Computed values

formula, symmetry, system, lab value, method, remark, result
4H-carborundum, -, input structure in space group P63mc, SiC (R3m): volume = 10.35 Å³/atom (diffraction), PET-OMAD-S (machine-learned potential), -, average volume per atom 10 Å³/atom
La2BaSe3, "P-3m1, trigonal", -, -, r2SCAN, -, ρ_ph(300 K) in the ab plane 37.84 micro-ohm cm; c-axis electron-phonon resistivity at 300 K 55.01 micro-ohm cm; electron-phonon coupling strength λ 0.317; conduction-electron mean free path at 300 K 7.173 nm
ZrNbCN, "R3m, rhombohedral", -, -, r²SCAN+rVV10, -, average volume per atom 12 Å³/atom
CoPS, P213, -, -, r2SCAN, -, heat of formation -0.6 eV/atom
ordered Ba3Al0.5Ga0.5O5, "I-42m, tetragonal", -, -, MACE-MPA-0 (machine-learned potential), -, average volume per atom 18 Å³/atom
MoNaO2, "R-3m, rhombohedral", -, "a = 2.92, c = 17.12 Å (α-NaFeO2 type)", PBEsol, -, "crystallographic density D_x 6.129 g/cc; mean nearest-neighbour distance 2.163 angstrom; unit-cell parameter a 2.824 angstrom; c-axis length 17.76 angstrom; ⟨d_NN⟩ (Mo site, 6-fold coordination) 2.122 angstrom"
AuAg2Zn, I-4m2, -, -, optB86b-vdW, -, average volume per atom 17 Å³/atom
Pd5Ti, "Cmmm, orthorhombic", -, -, LDA, -, density of states within about 0.2 eV of the Fermi energy 0.575 states/eV per atom
Ta5Rh, P4/mmm, -1% biaxial strain in the (001) plane, -, r2SCAN, without LO-TO splitting, highest-frequency Γ mode without LO–TO splitting 192 cm-1
YLuO4, "Cm, monoclinic", -, -, PBEsol, -, heat of formation -3.0 eV/atom
GaTaTiC, "P-3m1, trigonal", +3% biaxial (0001) strain at constant perpendicular cell length, -, HISS, -, density of states within about 0.2 eV of the Fermi energy 0.262 states/eV per atom; strain energy E_s 35.92 meV/atom; mean in-plane stress σ_∥ (positive = tensile) 12.73 GPa
AuGaSnS4, I-4, -, -, r²SCAN+SOC, -, average volume per atom 24 Å³/atom
ordered ZnS0.75Se0.25, "P-4m2, tetragonal", -, -, r2SCAN, -, average volume per atom 20 Å³/atom
Ti3MoC2N2, P4mm, -, -, MS1, doubtful: it includes the strain energy of another functional's geometry, heat of formation -1.1 eV/atom
NaHTe, "C2, monoclinic", -, -, r2SCAN, doubtful, average volume per atom 31 Å³/atom
BaAgZn2Ga, Imm2, at 2 GPa, -, r2SCAN, without LO-TO splitting, highest-frequency Γ mode without LO–TO splitting 182 cm-1